Simulation summary

compound  symmetry  case  theory  remark  result  measured
Ba2LaO6Ta  R-3  La_{Ba}^×, simulation box of 30 atoms  HSE06  -  calculated largest energy gap near the Fermi level 4.829 eV; calculated HOMO-LUMO energy gap ΔEHL 0.000 eV; max. atomic spin moment ms 0.190 Bohr magnetons  -
As2Sb2SeTe2  P21/m  -  LDA  doubtful: it includes the strain energy of another functional's geometry  formation energy from the elements -0.03 eV per atom  -
Ca3Fe2O9Ru  P-3m1  -  HSE06  -  calculated VBM–CBM gap 0.00 eV  -
(110) Ca4In5Y surface  P4/mmm  10.7 Å thick film  HISS  -  calculated VBM–CBM gap 0.00 eV  -
NiAu2Zn  -  (110) film, about 8 Å thick, with Cu for the outermost Au  PBEsol  -  DOS within ~0.2 eV of EF 0.610 states/eV per atom  -
C3Mo5W  Cm  V_{C}^× (next to 4 Mo and 2 W), 36-site supercell, all Δμ = 0 relative to the elemental phases  r²SCAN  -  formation energy 0.48 eV  -
(110) Mg2PdSc2 surface  I4/mmm  9.2 Å thick film  r²SCAN-L  doubtful: it includes the strain energy of another functional's geometry  surface energy 1.03 J/m^2  -
CPRu2Sc  Cmcm  -  PET-OMat-S (machine-learned potential)  -  Debye temperature from elastic wave velocities 406.2 K  -
SnAs (tin arsenide)  I4mm  (100) face, 7.9 Å thick film  WC  -  DOS within ~0.2 eV of EF 0.533 states/eV per atom  -
Ge2O4SnZn  Pm  -  rVV10  -  orientationally averaged effective hole mass (harmonic average) 0.631 mₑ; arithmetic mean of the Voigt and Reuss shear moduli 16.32 GPa; VRH Young's modulus 41.00 GPa; largest normal-mode wavenumber at the simulation cell's Brillouin-zone center 593.8 cm⁻¹; ΔH_mix relative to Sn3ZnO4 (Pm) and Ge3ZnO4 (Pm) 0.777 meV/atom; isotropic Poisson ratio (VRH) 0.256  -
AgMoNb2Ru4  P4/mmm  -  r²SCAN  -  DOS within ~0.4 eV of EF 0.780 states/eV per atom  -
(110) Au2MgMn surface  P4/mmm  6.8 Å thick film  HSE06  -  net magnetization 1.17 μB per atom  -
IrLa4Ru  Cmmm  -  r²SCAN+SOC  -  DOS within ~0.2 eV of EF 0.643 states/eV per atom  -
La5Ga2  Ibam  -  HSE12s  -  calculated VBM–CBM gap 0.00 eV  -
FrVTe2  C2/c  (001) surface, 11.3 Å film  PBEsol  -  ionization potential (IP) 3.91 eV  -
(010) Ba6F2NO3 surface  C2/m  5.9 Å thick film  vdW-DF3-opt2  doubtful: it includes the strain energy of another functional's geometry  surface energy 0.56 J/m^2  -
(100) CoGe2Hf3 surface  Pnma  10.5 Å thick film  r²SCAN+rVV10  -  DOS within ~0.2 eV of EF 0.625 states/eV per atom  -
FeIrV6  Pm-3  -  BEEF-vdW  -  calculated VBM–CBM gap 0.00 eV  -
Al2Co3Mo3  R32  In_{Al}, substituted fraction x = 1/8  HSE06  -  substitution energy E_sub 1.15 eV  -
La2O3 (lanthana)  R-3  Y_{La} (site 2 of 3), substituted fraction x = 1/12  PET-OMat-S (machine-learned potential)  -  substitution energy E_sub -0.24 eV  -
(110) Ag4Au surface  I4/mmm  6.1 Å thick film  PBEsol  -  WF 4.57 eV  -
B3Si  Imma  Li substituting for B (site 2 of 4), 1 in 48  HSE06  doubtful: the cell isn't fully relaxed  calculated largest energy gap near the Fermi level 0.325 eV; calculated HOMO-LUMO energy gap ΔEHL 0.115 eV  undoped B3Si (Imma): band gap = 2.0 eV (diffuse reflectance)
stannite Cu2HgSiTe4  I-42m  Au substituting for Cu, 1 in 8  r²SCAN  -  calculated largest energy gap near the Fermi level 0.219 eV; calculated HOMO-LUMO energy gap ΔEHL 0.219 eV  -
Cu2Ni2RhTa  Imm2  -  rMS-RPBEl  -  DOS within ~0.4 eV of EF 0.731 states/eV per atom; ΔH_mix relative to TaRhNi4 (F-43m) and TaRhCu4 (F-43m) 16.12 meV/atom  -